DFT results

Task: estimate the r2SCAN meta-GGA result for BaMoAgP3 (space group #2).
Answer: volume 21.0 Å³/atom

Task: estimate the r2SCAN+U result for Mg6Ni4Mn5O20 (space group #5).
Answer: volume 10.3 Å³/atom

Q: What does r2SCAN meta-GGA give for LaNiSb (space group #216)?
A: The volume is 24.0 Å³/atom.

Task: estimate the r2SCAN meta-GGA result for CaSn8 (space group #194).
Answer: volume 34.5 Å³/atom

Q: What does r2SCAN+U give for RbCuPdF5 (space group #74)?
A: The volume is 15.5 Å³/atom.
When RbCuPdF5 (Pnma) is measured, the volume is 16.70 Å³/atom (diffraction).

Task: estimate the r2SCAN meta-GGA result for In2MoO3 (space group #143).
Answer: volume 15.2 Å³/atom

Q: What does r2SCAN+U+rVV10 give for Cr3Si4O12 (space group #4)?
A: The volume is 10.8 Å³/atom.

Task: estimate the r2SCAN+U result for TiO (titanium(II) oxide) (space group #221).
Answer: volume 11.4 Å³/atom
In the lab, TiO (Fm-3m) shows a volume of 9.11 Å³/atom (diffraction).

Q: What does r2SCAN meta-GGA give for GaHfN (space group #66)?
A: The volume is 14.6 Å³/atom.

Task: estimate the r2SCAN+rVV10 result for Sc2TaS5 (space group #194).
Answer: volume 20.8 Å³/atom

Task: estimate the r2SCAN+rVV10 result for Rh5As2 (space group Cmcm).
Answer: volume 15.0 Å³/atom

Task: estimate the r2SCAN+U result for Li2VSiO5 (space group P4/nmm).
Answer: volume 9.9 Å³/atom
Measurements on Li2VSiO5 (P4/nmm) find a volume of 9.98 Å³/atom (293 K, diffraction).

Task: estimate the r2SCAN meta-GGA result for Hf5B2 (space group C2/c).
Answer: volume 17.3 Å³/atom

Task: estimate the rev-vdW-DF2 result for NiGaS2 (space group #164).
Answer: volume 18.3 Å³/atom

Task: estimate the r2SCAN+rVV10 result for Cu2Ta2Se5 (space group #4).
Answer: volume 22.2 Å³/atom

Q: What does r2SCAN+D4 give for S (space group Pa-3)?
A: The volume is 24.8 Å³/atom.
When S (Fddd) is measured, the volume is 25.52 Å³/atom (diffraction).

Task: estimate the r2SCAN meta-GGA result for ScGe (scandium monogermanide) (space group #63).
Answer: volume 19.1 Å³/atom

Q: What does r2SCAN+rVV10 give for ordered Hg0.4Cd0.6Se (space group #156)?
A: The volume is 28.6 Å³/atom.

Task: estimate the r2SCAN+rVV10 result for CaAlC2 (space group #2).
Answer: volume 13.1 Å³/atom

Task: estimate the r2SCAN+U result for Ni3MoO6 (space group #12).
Answer: volume 11.1 Å³/atom

Task: estimate the r2SCAN meta-GGA result for Ag2HfIrO5 (space group #12).
Answer: volume 15.6 Å³/atom

Task: estimate the r2SCAN meta-GGA result for ScIrB2 (space group #62) (no spin).
Answer: volume 11.3 Å³/atom

Task: estimate the r2SCAN+rVV10 result for GeSb2Se6 (space group #11).
Answer: volume 26.9 Å³/atom

Task: estimate the r2SCAN meta-GGA result for Hg2S2O7 (space group #3).
Answer: volume 18.8 Å³/atom